compound  symmetry  system  experimental value  theory  remark  calculated energy band gap [eV]
WNb3Mo2C3  P3m1  -  -  DFT-LDA  -  0.0
LaIn6  P4/nbm  +1.5% uniaxial strain along [100]  -  WC  -  0.0
Al5CuNiPt2  P3m1  at 1.5 GPa  -  RPBE  -  0.0
MnFeGe  P63/mmc  -0.5% biaxial strain in the (0001) plane  -  LAK  -  0.0
MoO8V2  -  free-standing 2D crystal  -  HSE06 hybrid DFT  -  2.5
La2Na2O10Si3  I4/mmm  -  -  DFT (PBEsol)  -  2.8
ZrMo2NbN4  Cmmm  -  -  DFT-LDA  -  0.0
silicon(IV) oxide  Ima2  -  SiO2 (phase not stated): band gap = 9.0 eV (indirect)  DFT (PBEsol)  -  5.7
Mg2ScTa  Pmm2  +2.4% biaxial strain in the (001) plane, other dimensions held  -  r2SCAN meta-GGA  -  0.0
Al2GaN3  Cm  +1.5% biaxial strain in the (010) plane  Al2GaN3 (alloy, P63mc): band gap = 4.87 eV (film, optical transmittance and reflectance)  HSE06@PBE  -  4.5
Ge2NiPt  Pmc21  -  -  LAK  -  0.0
KCrS2  R-3m  spins alternating (10-11) planes  -  r2SCAN meta-GGA  -  1.8
S2Sb2Te  I4/mmm  -  -  revPBE  -  0.0
CN2TiW2  P-6m2  -  -  DFT (PBEsol)  -  0.0
Hf2ZrSiO8  I-4m2  +1.5% biaxial strain in the (001) plane  -  rev-vdW-DF2  -  4.3
brookite titanium(IV) oxide  Pbca  -  band gap = 3.2 eV (brookite, approximate)  HSEsol  -  3.8
boron nitride  P-6m2  +3% biaxial strain in the (0001) plane, other dimensions held  unstrained BN (P-6m2): optical gap = 6.04 eV (deep-UV cryogenic micro-photoluminescence of the exciton)  r2SCAN+rVV10  -  4.7
HfO4Sn  Cmmm  -  -  r2SCAN meta-GGA  -  3.0
Ba2HfO6Ti  P4/mmm  at 4 GPa  BaHf0.5Ti0.5O3 (alloy, amorphous): optical gap = 4.6 eV (film, spectroscopic ellipsometry)  DFT-LDA  -  1.8
Co2NiSi6  I4/mmm  -1% biaxial strain in the (100) plane  -  optB88-vdW  -  0.0
ferroelectric orthorhombic hafnium(IV) oxide  -  -  HfO2 (monoclinic, P21/c): band gap = 5.7 eV  revTPSS  -  4.5
GeS7Sb3Sc  P3m1  -1% uniaxial strain along [0001]  -  DFT (PBEsol)  -  0.6
zincblende zinc monosulfide  F-43m  -  band gap = 3.66 eV (β)  B3LYP  -  3.4
MgGeN2  R-3m  +1.6% uniaxial strain along [0001]  MgGeN2 (Pna21): band gap = 4.28 eV (film, optical transmittance)  HSEsol  -  3.3
copper monobromide  -  free-standing 2D crystal  -  DFT-LDA  -  2.0
Sc3C2I  P-3m1  -  -  GW (G0W0@LDA)  -  1.0
HfO9Pb3Ti2  Cmmm  -  -  revPBE  -  2.2
GeSe4Ti  P2/m  on the lattice of TiSnSe4  -  DFT-LDA  -  0.0
ZrZn3  Pm-3m  on the lattice of TiZn3  -  DFT-LDA  -  0.0
MgS2Sn  P4/nmm  -  -  r2SCAN+rVV10  -  0.7
K2S5Si3Sr8  Fmm2  at 1 GPa  -  PBE+SOC  -  0.0
huntite-type B4Fe3LaO12  -  -0.75% biaxial strain in the (0001) plane  -  HSE06 hybrid DFT  not the ground state  3.4